Computed values

We ran PBEsol on TaW2Ge2Si4 (space group Cm) and found that its density of states within about 0.2 eV of the Fermi level is 0.284 states/eV per atom.
We ran PET-MAD-S 1.6 (machine-learned potential) on hexagonal TaB₂ and found that its highest zone-centre vibration of the computed cell is 830.9 cm⁻¹.
When a (010) slab of ordered TiSi₀.₅Ge₀.₅ (space group C2/m) (3.7 Å thick layer) is calculated with PBE, the surface energy is 1.61 J/m².
When a (0001) slab of Mn₃Ir (space group P6₃/mmc) (4.0 Å thick layer) is calculated with PBEsol (remark: doubtful), the density of states within about 0.2 eV of the Fermi level is 1.107 states/eV per atom.
We ran PBEsol on neutral antisite tungsten on the molybdenum sublattice in ordered W₀.₅Mo₀.₅Ge₀.₅Si₁.₅ (space group P4mm) (24 atoms per supercell) and found that its mean outward shift of the defect site's first shell of neighbours is 0.003 Å and its largest shift of a host atom is 0.005 Å.
When MnP-type NiSi is calculated with revPBE (remark: doubtful: it includes the strain energy of another functional's geometry), the formation energy is -0.44 eV per atom. In experiments on it, the formation enthalpy is -86.3 kJ/mol.
We ran PBE+D3(BJ) on a substitutional tellurium atom in trigonal Se (space group P3₂21) (1 in every 27 substituted) and found that its substitution energy is 0.03 eV.
When a (001) slab of NiAl₂ (space group Immm) (4.0 Å thick layer) is calculated with r²SCAN (remark: doubtful: it includes the strain energy of another functional's geometry), the surface energy is 1.73 J/m².
We ran r²SCAN+D3(BJ) on thallium-site magnesium (next to 3 Te and 1 Tl) in ordered TlGaSe₁.₅Te₀.₅ (space group P3m1) (12.5% Mg-doped) (remark: doubtful) and found that its net spin moment of the cell is 0.333 μB and its largest spin moment on one atom is 0.045 μB.
We ran PBEsol on ordered In₀.₂Al₀.₅Ga₀.₃N (space group Pm) (remark: doubtful) and found that its hole mass (harmonic mean over directions) is 0.664 m_e.
When Li₃BN₂ (space group I4₁/amd) is calculated with HSE06@PBE, the calculated widest gap near the Fermi level is 4.501 eV and the calculated gap between filled and empty levels is 4.501 eV.
We ran HSE06@PBE on a sheet of TeSeO6 (space group C2) (1 layer) and found that its calculated band gap is 4.45 eV.
When a sheet of ordered InTe₀.₇₅S₀.₂₅ is calculated with PBEsol, the energy of mixing from InS and InTe as such sheets is 7.713 meV/atom.
We ran PBE on AgTaO₃ (space group R3̄c) and found that its formation energy is -2.00 eV per atom.
We ran PBEsol on a (100) slab of HfGeO₄ (space group Cmmm) (13.1 Å thick layer) and found that its electron affinity is 6.70 eV.
When a neutral boron interstitial defect in NiTi₂ (space group Fm3̄m) (24-atom simulation cell, Ni-rich chemical potentials) is calculated with PET-OMat-S (machine-learned potential), the formation energy is -0.52 eV.